Calculated properties

Compound	Symmetry	System	Functional	Remark	Result	experimental value
delafossite PtCoO2	-	neutral platinum antisite on the cobalt site (Pt_{Co}), 28 atoms per supercell, pure elements as reference	PBE	doubtful: it includes the strain energy of another functional's geometry	formation energy 4.28 eV	-
ordered NaTa0.5Nb0.5O3 (11-20) surface	#148	5.5 Å thick film	WC	doubtful: it includes the strain energy of another functional's geometry	surface energy per unit area 0.93 J/m²	-
ordered RbK0.5Na0.5S3	#8	-	revTPSS	-	formation energy from the elements -0.81 eV per atom	-
GaInO3	#8	-	PBE	-	mean atomic volume 12.7 A^3/atom	GaInO3 (P63/mmc): volume 11.42 Å³/atom (diffraction)
ZnSiN2	R3m	-	HSE06	-	calculated maximum gap around the Fermi energy 1.982 eV; calculated E_gap (HOMO-LUMO) 1.982 eV	-
ordered Hf0.75Ti0.25O2	#121	neutral missing oxygen atom (v_{O}) (4-fold site), 24 atoms per supercell, pure elements as reference	PBE	-	formation energy 5.66 eV	-
Li6AsPO8	#6	-	MACE-MPA-0+D3(BJ) (machine-learned potential)	-	mean atomic volume 10.1 A^3/atom	-
CdBiO2Cl	#11	2D slab, 2 layers thick	PBE0@PBE	-	calculated E_g^dir 4.861 eV	-
Sb4Se3Te3	C2/m	-	HSE06@PBE	-	calculated band-gap energy 0.00 eV	Sb2Se1.5Te1.5 (alloy): optical gap 0.09 eV (optical properties)
TaVO5	P21/m	(010) surface, 3.7 Å film	vdW-DF2	doubtful: it includes the strain energy of another functional's geometry	surface energy per unit area 0.55 J/m²	-
ordered Al0.5Ga1.5BP3	#6	-	PBE	-	harmonic average of the effective mass of holes over crystal directions 0.254 m_e; mixing energy relative to Ga2BP3 and Al2BP3 in the Pm structure 2.177 meV per atom	-
Na3BaSr2P3	Amm2	-	PBEsol	-	aggregate compressional wave velocity V_P 4.733 km/s; shear sound speed (polycrystalline) 2.866 km/s; θ_D from the mean sound velocity 319.8 K	-
ordered Hf0.2Zr0.4Ti0.4N	#8	neutral missing titanium atom (v_{Ti}) (site 1 of 2), 30 atoms per supercell, pure elements as reference	PET-MAD-S 1.6 (machine-learned potential)	-	formation energy 2.57 eV	-
ordered Mg0.5Zn0.5Se	#160	neutral zinc self-interstitial (Zn_{i}), 28 atoms per supercell, pure elements as reference	r²SCAN	doubtful: it includes the strain energy of another functional's geometry	formation energy 2.95 eV	-
AgGaNBr (11-20) surface	#160	8.3 Å thick film	PBEsol	-	electron affinity 5.46 eV	-
InAlO3	R32	neutral In vacancy, 40-atom cell	PBEsol	-	calculated maximum gap around the Fermi energy 2.307 eV; calculated E_gap (HOMO-LUMO) 0.048 eV	-
Nb4N5	#87	-	PBE	-	a-axis lattice constant 6.891 angstrom; c-axis lattice parameter 4.290 angstrom; ρ 7.200 g/cc; average nearest-neighbor distance 2.115 angstrom; mean interatomic distance between nitrogen and its 4 nearest neighbouring atoms 2.156 angstrom	a = 6.853, c = 4.27 Å (powder)
HfSnSiGeO8	I-4m2	neutral H interstitial, 24-atom cell, from the pure elements	MACE-MPA-0 (machine-learned potential)	-	formation energy -0.06 eV	-
NbSi3C4 (11-20) surface	#156	6.3 Å thick film	MACE-MPA-0 (machine-learned potential)	-	surface energy per unit area 2.10 J/m²	-
CaAsTe3	R-3	sheet, 3 layers	PBE+D3(BJ)	-	energy of cleavage 0.29 J/m²	-
Ga6Se5S	-	sheet	PBEsol	-	vertical distance between the top and bottom atoms 4.846 angstrom; a-axis lattice constant 6.450 angstrom; mean interatomic distance between gallium and its 4 nearest neighbouring atoms 2.447 angstrom	-
B1 NaH (001) surface	-	7.2 Å thick film	PET-MAD-S 1.6 (machine-learned potential)	-	surface energy per unit area 0.28 J/m²	-
VWCN (11-20) surface	#160	7.5 Å thick film	r²SCAN+rVV10	-	electron work function 4.26 eV	-
Ti2CN	#166	neutral missing carbon atom (v_{C}), calculated in a cell of 28 atoms	PBE	-	average nearest-neighbor outward relaxation at the defect site 0.111 angstrom; largest host-atom relaxation distance 0.114 angstrom	-